Computed values

B2NP [No. 35], at 3 GPa
functional: PBEsol0
calculated Eg: 1.4 eV

NNbO [No. 109]
functional: GLLB-SC
hole effective mass (harmonic mean over directions): 0.747 m0

BaClP [No. 9], under biaxial strain of -2% in the (001) plane
functional: HSE06@PBE
calculated lowest direct bandgap: 1.722 eV

Fe2PtNi [P2/m], +3% uniaxial strain along [010]
functional: WC
average DOS within approximately ±0.2 eV of the Fermi level: 0.974 states/eV per atom
spin polarisation near the Fermi level: -64.55 %
largest single-site spin moment (m_max): 2.884 μ_B

ZrSiO4 [F-43m]
functional: SevenNet-l3i5 (machine-learned potential)
remark: without LO-TO splitting
highest optical phonon frequency at Γ: 1033 cm⁻¹
lab value: ZrSiO4 (zircon, tetragonal, I41/amd): highest zone-centre phonon 1008 cm⁻¹ (Raman spectroscopy)

AgCdO4P [No. 63]
functional: HSE06@PBE
calculated Eg: 2.7 eV

SiSn [No. 186]
functional: RPBE
calculated lowest direct bandgap: 0.193 eV

AgCoO4Si [No. 20]
functional: PBE+U
cell parameter a: 7.599 Å
unit-cell parameter b: 7.723 Å
c lattice constant: 7.048 Å

AlGa2S6Sc [No. 146]
functional: LDA
formation enthalpy: -1.1 eV/atom

Ti2CN [P-3m1]
functional: r2SCAN
average DOS within approximately ±0.4 eV of the Fermi level: 0.276 states/eV per atom

CoFeNi [No. 44]
functional: MACE-MPA-0 (machine-learned potential)
cell volume per atom: 11 Å³/atom

niningerite (magnesium sulfide)
functional: PBE+D3(BJ)
remark: without LO-TO splitting
highest optical phonon frequency at Γ: 255 cm⁻¹
lab value: highest zone-centre phonon 240 cm⁻¹ (infrared spectroscopy)

AgAsIP [No. 25]
functional: r²SCAN+rVV10
calculated Eg: 0.0 eV

LiO2Sb [No. 99], ε = +1.6% along [110], all other strain components zero
functional: rev-vdW-DF2
average nearest-neighbor distance ⟨dNN⟩: 2.007 Å
shortest Sb–neighbor distance in the first coordination shell: 2.116 Å
maximum first-shell Sb–neighbour separation r_max: 2.116 Å

In2S2Te [No. 139]
functional: PBE
cell volume per atom: 24 Å³/atom

MgAgAs-type GePtTi
functional: WC
hole effective mass (harmonic mean over directions): 0.645 m0

AgORb [No. 129]
functional: HSE06
calculated lowest direct bandgap: 1.897 eV

tetragonal perovskite strontium stannate
functional: PBEsol
remark: doubtful: it includes the strain energy of another functional's geometry
formation enthalpy: -2.3 eV/atom

manganese(II) fluoride (MnF2) [No. 136], keeping the FeF2 lattice
functional: PBEsol
largest single-site spin moment (m_max): 4.382 μ_B
lab value: unstrained MnF2 (rutile, P42/mnm): ordered moment 5 μB (for Mn)

AlVO4 [I41/a]
functional: PBEsol
remark: doubtful
c lattice constant: 11.51 Å

Ge7Pb [No. 25]
functional: PET-MAD-S 1.6 (machine-learned potential)
lowest optical phonon frequency at Γ (imaginary shown as negative): 44.14 cm⁻¹

Cs2PtI3F3 [Fmm2]
functional: r2SCAN
ρ_calc: 4.831 g/cm3
average nearest-neighbor distance ⟨dNN⟩: 2.500 Å
unit-cell parameter b: 11.35 Å
c lattice constant: 11.88 Å
average distance from the I site to its first coordination shell: 2.662 Å

hexagonal cadmium telluride [No. 186], ε_[1-100] = +1%, uniaxial
functional: Stillinger-Weber (force field)
remark: without LO-TO splitting
highest optical phonon frequency at Γ: 169 cm⁻¹
lab value: unstrained CdTe (F-43m): highest zone-centre phonon 141 cm⁻¹ (Raman scattering)

Ba2O6TiZr [No. 225], under biaxial strain of +1% in the (001) plane
functional: HSE03
calculated lowest direct bandgap: 3.590 eV